First-principles data

Q: What does DFT (PBEsol) give for AlCoLi<sub>2</sub>O<sub>4</sub> (C2/m)?
A: The cell volume per atom is 8.0 Å³ per atom.

Q: What does TPSS give for GaZr<sub>2</sub> (I4/mcm) (remark: doubtful: it includes the strain energy of another functional's geometry)?
A: The E<sub>f</sub> is -0.52 eV atom⁻¹.
Experimentally, it has a formation enthalpy of -160 kJ/mol (give or take 0.022, by direct synthesis calorimetry).

Task: estimate the DFT-LDA result for an Al<sub>2</sub>InScN<sub>4</sub>(11-20) slab (P3m1) (thickness t = 8.3 Å) (remark: doubtful: it includes the strain energy of another functional's geometry).
Answer: specific surface energy 1.69 J m-2

Q: What does DFT (PBEsol) give for a PbMg(100) slab (Pmma) (thickness t = 8.0 Å)?
A: The avg. NN distance r<sub>NN</sub> is 3.173 angstrom, the slab thickness between the outermost nuclei is 5.276 angstrom and the separation of the closest pair of atoms is 3.169 angstrom.

Q: What does WC give for a Va<sub>Bi</sub><sup>0</sup> center in cubic lithium bismuthide (Li-rich case, periodic cell with 32 atoms) (remark: doubtful: it includes the strain energy of another functional's geometry)?
A: The E<sub>form</sub> is 0.78 eV.

Q: What does DFT-LDA give for a Co<sub>2</sub>Ru(0001) slab (P-3m1) (thickness t = 12.2 Å) (remark: not the ground state; doubtful: it includes the strain energy of another functional's geometry)?
A: The specific surface energy is 2.95 J m-2.

Q: What does DFT (PBEsol) give for a L12 Pt<sub>3</sub>Mn(111) slab (Pm-3m) (thickness t = 8.9 Å)?
A: The magnetization M is 1.09 μ_B/atom.

Task: estimate the DFT (PBE) result for Ga<sub>3</sub>AlPAs<sub>2</sub>Sb (Cm).
Answer: G<sub>VRH</sub> 38.45 GPa, aggregate Young's modulus Y (VRH) 95.16 GPa, maximum phonon frequency at Γ (simulation cell) 373.7 cm-1, excess enthalpy over a mechanical mixture of P-42m Ga<sub>4</sub>PAs<sub>2</sub>Sb and P-42m Al<sub>4</sub>PAs<sub>2</sub>Sb 2.340 meV/atom, polycrystalline Poisson's ratio ν (Hill average) 0.237 and empirical-model Hv 5.806 GPa

Task: estimate the DFT (PBEsol) result for a ZnMgSSe(11-20) slab (R3m) (thickness t = 8.0 Å).
Answer: CBM depth below vacuum 3.59 eV

Task: estimate the MACE-MPA-0 (machine-learned potential) result for a Ni<sub>3</sub>PtFe<sub>2</sub>(110) slab (P4/mmm) (thickness t = 7.3 Å).
Answer: specific surface energy 2.25 J m-2

Q: What does DFT (PBE) give for a (010)-oriented surface of KHS (potassium hydrosulfide) (P2<sub>1</sub>/m) (thickness t = 4.9 Å) (remark: doubtful: it includes the strain energy of another functional's geometry)?
A: The specific surface energy is 0.19 J m-2.

Task: estimate the SevenNet-0 (machine-learned potential) result for a ZnMg<sub>2</sub>O<sub>3</sub>(010) slab (Immm) (thickness t = 6.4 Å).
Answer: specific surface energy 0.82 J m-2

Q: What does DFT (PBEsol) give for a Cu<sub>2</sub>TiHfGe<sub>2</sub>(100) slab (I4mm) (thickness t = 3.7 Å)?
A: The avg. NN distance r<sub>NN</sub> is 2.521 angstrom, the slab thickness between the outermost nuclei is 2.530 angstrom and the separation of the closest pair of atoms is 2.461 angstrom.

Task: estimate the PET-OMAD-S (machine-learned potential) result for a ZnCdCa(010) slab (Ima2) (thickness t = 4.0 Å).
Answer: specific surface energy 0.77 J m-2

Q: What does PBE0 give for a N<sub>O</sub> center (site 3 of 3) in Ta<sub>2</sub>O<sub>5</sub> (tantalum pentoxide) (Pmmn) (10% N doping) (remark: doubtful: the moment doesn't fit the electron count, so bands are partly filled on this k-mesh)?
A: The theoretical largest energy gap near the Fermi level is 0.896 eV, the theoretical gap between the highest occupied and lowest unoccupied levels is 0.000 eV, the total magnetic moment per cell is 0.500 μB and the max. atomic spin moment m<sub>s</sub> is 0.344 μB.
Experiment gives undoped Ta2O5 (phase not stated) a band gap of 3.9 eV.

Task: estimate the DFT (PBE) result for a N<sub>O</sub> center in MnO<sub>2</sub> (manganese dioxide) (P4<sub>2</sub>nm) (1 in every 24 substituted).
Answer: total magnetic moment per cell 1 μB and max. atomic spin moment m<sub>s</sub> 2.224 μB

Task: estimate the DFT (PBEsol) result for AuCuSn2 (R3).
Answer: length of lattice vector a 7.357 angstrom and c 15.71 angstrom

Task: estimate the DFT (PBE) result for a N<sub>S</sub> center (site 3 of 4) in MoWS<sub>2</sub>Se<sub>2</sub> (Pm) (12.5% N doping) (remark: doubtful).
Answer: total magnetic moment per cell 0.000 μB and max. atomic spin moment m<sub>s</sub> 0.000 μB

Task: estimate the DFT (PBEsol) result for a (110)-oriented surface of CoSi<sub>2</sub> (cobalt disilicide) (P4/mmm) (thickness t = 7.6 Å).
Answer: vacuum work function 4.79 eV
In the lab, CoSi2 (Fm-3m) shows a work function of 4.62 eV (polycrystal).

Q: What does DFT (PBEsol) give for the (100) surface of SrSnP (P4/nmm) (4.3 Å film)?
A: The N(E) within ~0.2 eV of E<sub>F</sub> is 0.350 states/eV per atom.

Task: estimate the r2SCAN meta-GGA result for an AlNO<sub>4</sub>(001) slab (P2<sub>1</sub>) (thickness t = 7.9 Å).
Answer: theoretical energy gap 2.10 eV

Q: What does EAM (force field) give for Ag<sub>3</sub>Co (Pm-3m) (remark: not the ground state)?
A: The cell volume per atom is 15.6 Å³ per atom.

Q: What does DFT-LDA give for a neutral Pb-on-Cd antisite in Pb3CdSe2Te2 (R-3m) (32-atom cell, from the pure elements)?
A: The E<sub>form</sub> is -0.05 eV.

Task: estimate the DFT (PBEsol) result for an Al<sub>3</sub>CuNiPt(110) slab (P4mm) (thickness t = 6.3 Å).
Answer: N(E) within ~0.2 eV of E<sub>F</sub> 0.389 states/eV per atom